First-principles data

AuCu$_2$I$_3$ [No. 156], +1.2% uniaxial strain along [11-20] by GGA-PBEsol => harmonic mean of the directional hole effective masses 0.307 m_e, strain energy 0.362 meV atom⁻¹, σ$_{uniaxial}$ (tensile > 0) 0.362 GPa
w-aluminum nitride, on the lattice of GaN by GGA-PBE (remark: without LO-TO splitting) => highest phonon wavenumber at q = 0 (without LO–TO splitting) 632 cm-1 [expt.: AlN (F-43m): highest zone-centre phonon = 646 cm⁻¹ (film, infrared spectroscopic ellipsometry)]
rock-salt InAs [Fm-3m] by PET-OMat-S (machine-learned potential) (remark: without LO-TO splitting) => highest phonon wavenumber at q = 0 (without LO–TO splitting) 94 cm-1 [expt.: InAs (F-43m): highest zone-centre phonon = 217 cm⁻¹ (at room temperature, by Raman scattering)]
CaZnO$_2$ [No. 141] by GW (G0W0 from PBEsol) => computed direct band gap 4.613 eV
TeO2, sheet by GGA-PBE => E$_{vac}$ − E$_{CBM}$ 3.48 eV
ScGaAl$_6$N$_8$ [No. 12] by mBJ => computed energy gap 3.67 eV
rutile-type manganese difluoride by GGA-PBEsol => largest local spin magnetic moment μ$_{spin}$ 4.416 μ_B [expt.: ordered moment = 5 μB (rutile, for Mn)]
WO$_3$ (tungstic oxide) [No. 221] by GGA-PBEsol => computed direct band gap 1.619 eV [expt.: WO3 (P21/c): smallest direct gap = 3.5 eV (direct optical gap, photoelectrochemical)]
Hf$_2$TiSnO$_8$ [No. 71], -0.75% uniaxial strain along [010] by GGA-PBEsol => volume per atom 11.8 Å³/atom
Al4AsSb3 [I-42m] by PET-OMAD-S (machine-learned potential) => formation energy from the elements -0.19 eV/atom
Fe$_2$RuPb [No. 225] by AM05 => magnetic moment per atom 1.48 μB per atom
Ir$_2$PtNiSi$_4$ [No. 6], +1.2% biaxial strain in the (100) plane by PW91 => computed energy gap 0.00 eV